Calculated properties

Task: estimate the PBE result for a (110)-oriented thortveitite-type YPS surface (film thickness 5.4 Å).
Answer: ionization potential 6.1 eV

Q: What does LDA give for L11 PtPd (remark: doubtful: it includes the strain energy of another functional's geometry)?
A: The formation energy is 0.0 eV/atom.

Task: estimate the MACE-MPA-0 (machine-learned potential) result for the neutral Cd(Zn) defect (site 2 of 2) in Cd5Zn2SSe6 (R3m) (42-atom supercell, elemental reference states).
Answer: formation energy 0.0 eV

Task: estimate the PBEsol result for the N(O) defect (next to 3 Cd and 1 Zn) in CdZnO2 (P3m1) (ε_biaxial = -2.4%, strain plane (0001) in the ordered-cell basis, N doping level 25%) (remark: doubtful: the moment doesn't fit the electron count, so bands are partly filled on this k-mesh).
Answer: computed gap between filled and empty levels 0.000 eV

Task: estimate the MACE-MPA-0 (machine-learned potential) result for a (100)-oriented HfSnO4 surface (Cmmm) (film thickness 10.1 Å).
Answer: surface energy 0.9 J/m2

Experimentally, SnSe2 (P-3m1) has an electron affinity of 5.18 eV (n-type).
Q: What does r²SCAN+rVV10 give for a 2D sheet of 1T-stannic selenide (P-3m1) (2-layer slab)?
A: The electron affinity is 5.3 eV.

Task: estimate the PBE+D3 result for a neutral Bi-on-Sb antisite (site 2 of 3) in BiSb3Se2Te4 (Cm) (30-atom cell, from the pure elements) (remark: doubtful: it includes the strain energy of another functional's geometry).
Answer: formation energy -0.2 eV

Q: What does r²SCAN+D3(BJ) give for a 2D sheet of 1T-tantalum disulphide (3-layer slab)?
A: The mean distance to the nearest neighbour is 2.465 Å, the height between the outermost atoms is 14.91 Å and the mean spacing of the layers is 5.936 Å.

Q: What does HSEsol give for a 2D sheet of Sc3Sb5Te12?
A: The computed band gap is 1.1 eV.

Q: What does PBEsol give for In2Ga2PSb3 (R3m)?
A: The lattice constant a is 4.349 Å and the lattice constant c is 42.74 Å.

Task: estimate the PBEsol result for a (111)-oriented antifluorite dimagnesium stannide surface (film thickness 7.8 Å).
Answer: surface energy 0.5 J/m2

Measurements on bulk V2O5 (Pmmn) find a band gap of 2.24 eV (single crystal, semiconducting state).
Q: What does PBE give for the (010) surface of alpha-V2O5 (Pmmn) (17.5 Å film)?
A: The computed band gap is 1.1 eV.

Measurements on PbF2 (Fm-3m) find a band gap of 5.0 eV (CaF2 type, approximate).
Task: estimate the HSE06@PBE result for beta-plumbous fluoride.
Answer: computed band gap 5.7 eV

Q: What does PBE0@PBE give for the (110) surface of zinc-blende SnC (F-43m) (3.6 Å film, hydrogen-capped)?
A: The computed band gap is 4.6 eV.

Task: estimate the r2SCAN result for VSnO4 (I4_1md) (remark: doubtful: it includes the strain energy of another functional's geometry).
Answer: energy of mixing from VO2 and SnO2 in the P42/mnm structure 51.88 meV/atom

Task: estimate the PBE result for TaNb3Ru4 (Cmmm).
Answer: formation energy -0.3 eV/atom

Q: What does MACE-MPA-0 (machine-learned potential) give for Fe4HfMnO8 (F-43m) (remark: not the ground state)?
A: The volume is 12 Å³/atom.

Q: What does r2SCAN give for a (110)-oriented Sc4AlN5 surface (I4/mmm) (film thickness 8.8 Å)?
A: The computed band gap is 0.8 eV.

Task: estimate the optB86b-vdW result for a (110)-oriented TaNbC2 surface (P4/mmm) (film thickness 8.9 Å).
Answer: density of states within about 0.2 eV of the Fermi level 0.429 states/eV per atom

Q: What does rev-vdW-DF2 give for a 2D sheet of PbNiI4 (C2/m) (number of layers: 1)?
A: The ionization potential is 5.9 eV.

Task: estimate the PBE+D3(BJ) result for a 2D sheet of MoReS2Se2 (Cm) (number of layers: 1).
Answer: cleavage energy 0.6 J/m2

Task: estimate the PBE+D3(BJ) result for a 2D sheet of Sn3SSe5 (R3) (number of layers: 1).
Answer: hole mass (harmonic mean over directions) 0.403 m_e

Task: estimate the revPBE result for a (100)-oriented NaLiAsPN4 surface (I-4) (film thickness 9.9 Å) (remark: doubtful: it includes the strain energy of another functional's geometry).
Answer: surface energy 1.5 J/m2

Q: What does PET-OMAD-S (machine-learned potential) give for La2Ru6SiGe3 (P-6m2)?
A: The formation energy is -0.5 eV/atom.

Experimentally, bulk TlI (Cmcm) has a band gap of 2.87 eV (single crystal, 2 K, polarised reflectance).
Task: estimate the PBEsol result for a (110)-oriented cubic thallium monoiodide surface (film thickness 5.9 Å).
Answer: computed smallest direct gap 2.203 eV

Q: What does PBE give for Au substituting for Al (site 6 of 6) in IrAl5Cu (P-6m2) (10% Au)?
A: The density of states within about 0.4 eV of the Fermi level is 0.412 states/eV per atom.

Q: What does PBE+D3(BJ) give for the (111) surface of vacancy-ordered double perovskite caesium hexachloroplumbate(IV) (film thickness 12.5 Å)?
A: The ionization potential is 7.0 eV.

Task: estimate the PBE result for CoNiGe2 (Pmc21).
Answer: lattice constant a 3.424 Å, lattice constant b 5.943 Å, lattice constant c 5.306 Å, density 8.086 g/cm³, mean distance to the nearest neighbour 2.344 Å and shortest distance between two atoms 2.339 Å

Q: What does MACE-MPA-0 (machine-learned potential) give for the neutral V(Pd) defect (site 1 of 2) in PdSeS (P2_1/c) (24-atom supercell, elemental reference states) (remark: doubtful: it relaxed to a cell whose proportions differ from the given one's by over 8%)?
A: The formation energy is 1.7 eV.

Q: What does PBE give for the (110) surface of CrB4 (Immm) (7.2 Å film) (remark: doubtful)?
A: The work function is 5.2 eV.

Task: estimate the PBE result for Sn2C3Si7 (Cm).
Answer: volume 16 Å³/atom

In experiments on KI (Fm-3m), the volume is 44.09 Å³/atom (diffraction).
Task: estimate the r2SCAN result for NaCl-type potassium iodide.
Answer: volume 44 Å³/atom